{"formula": "CdKGeAs2", "sg": "P-1, no. 2", "xc": "r2SCAN+rVV10", "average volume per atom [A^3/atom]": 25.9, "expt.": "volume = 26.13 Å³/atom (173 K, diffraction)"}
{"formula": "Cu2CoO4", "sg": "Fd-3m", "xc": "r2SCAN+U+rVV10", "total magnetic moment per atom [Bohr magnetons per atom]": 0.14}
{"formula": "yttrium oxytelluride", "sg": "I4/mmm, no. 139", "xc": "DFT-r2SCAN", "crystal density [g cm⁻³]": 5.84, "decomposition energy ΔE_d (compound minus competing phases) [meV per atom]": -108, "cohesive energy (E_coh) [eV/atom]": 6.49}
{"formula": "Th2B2C3", "sg": "Pnnm, no. 58", "xc": "derived from the RPA on the volume (on r2SCAN's orbitals)", "RPA partial density of Th [g cm⁻³]": 8.12}
{"formula": "FeGa4Al", "sg": "I4/mcm", "xc": "DFT-r2SCAN", "crystal density [g cm⁻³]": 6.34, "decomposition energy ΔE_d (compound minus competing phases) [meV per atom]": 49, "cohesive energy (E_coh) [eV/atom]": 3.32, "D(E_F) [per eV per atom]": 0.33}
{"formula": "alpha-magnesium hydride", "sg": "P42/mnm, no. 136", "xc": "DFT-r2SCAN", "average volume per atom [A^3/atom]": 10.0, "expt.": "volume = 10.27 Å³/atom (diffraction)"}
{"formula": "ordered CdTe0.5Se0.5", "sg": "P-4m2, no. 115", "xc": "an optimally tuned hybrid with spin-orbit coupling", "calculated bandgap [eV]": 1.61}
{"formula": "Ni2CoSc4", "sg": "R-3m, no. 166", "case": "(0001) slab", "xc": "DFT-r2SCAN", "γ_surf [J/m²]": 0.96}
{"formula": "GaNi2O4", "sg": "Fd-3m, no. 227", "xc": "DFT-r2SCAN", "total magnetic moment per atom [Bohr magnetons per atom]": 0.43}
{"formula": "AlCu2Nd", "sg": "Pnma, no. 62", "case": "element: Li", "xc": "DFT-r2SCAN", "remark": "4f levels left out", "calculated band gap after filling with lithium [eV]": 0.00}
{"formula": "TaYGe", "sg": "P4/nmm, no. 129", "xc": "DFT-r2SCAN", "bulk modulus B [GPa]": 112}
{"formula": "Sn3Pd7Mn2", "sg": "I4/mmm, no. 139", "case": "(118) slab", "xc": "DFT-r2SCAN", "γ_surf [J/m²]": 1.23}
{"formula": "RuSrO4", "sg": "I41/a, no. 88", "xc": "DFT-r2SCAN", "crystal density [g cm⁻³]": 4.80, "decomposition energy ΔE_d (compound minus competing phases) [meV per atom]": -2, "cohesive energy (E_coh) [eV/atom]": 5.05}
{"formula": "GeSi2S6", "sg": "C2/c, no. 15", "xc": "DFT-r2SCAN", "ΔE_f [eV/atom]": -0.58}
{"formula": "BiAg3Te3", "sg": "R-3, no. 148", "xc": "r2SCAN+rVV10", "total magnetic moment per atom [Bohr magnetons per atom]": 0.00}
{"formula": "SnSe3", "sg": "P21/m, no. 11", "xc": "r2SCAN+rVV10", "total magnetic moment per atom [Bohr magnetons per atom]": 0.00}
{"formula": "NaSr4B3N6", "sg": "Im-3m", "xc": "diffusion Monte Carlo on cohesion (with LDA's fixed nodes)", "diffusion Monte Carlo cohesive energy [eV/atom]": 5.18}
{"formula": "antiperovskite ZnMn3N", "xc": "DFT-r2SCAN", "crystal density [g cm⁻³]": 6.59, "decomposition energy ΔE_d (compound minus competing phases) [meV per atom]": -19, "D(E_F) [per eV per atom]": 0.54}
{"formula": "Cs4KHg3F12", "sg": "Im-3m", "case": "(100) surface", "xc": "DFT-r2SCAN", "WF [eV]": 5.29}
{"formula": "Nb3CoS6", "sg": "P6322, no. 182", "xc": "DFT-r2SCAN", "total magnetic moment per atom [Bohr magnetons per atom]": 0.00}
{"formula": "antifluorite sodium selenide", "case": "(111) slab", "xc": "r2SCAN+rVV10", "γ_surf [J/m²]": 0.33}
{"formula": "chalcopyrite copper gallium sulfide", "sg": "I-42d, no. 122", "xc": "the RPA on the bulk modulus (on r2SCAN's orbitals)", "B_0 (RPA) [GPa]": 81, "expt.": "bulk modulus = 94 GPa (chalcopyrite)"}
{"formula": "AlCdSbTe", "sg": "R3m, no. 160", "xc": "derived from G0W0@HSE06", "one-shot GW bandgap correction ΔE_g on top of HSE06 [eV]": 0.32}
{"formula": "CaAuBi", "sg": "F-43m", "xc": "ab initio molecular dynamics (r2SCAN, at a learned potential's melting point)", "remark": "with its light atoms made heavier", "mean self-diffusion coefficient D of the liquid at the calculated melting temperature from ab initio molecular dynamics [10⁻⁵ cm²/s]": 1.4}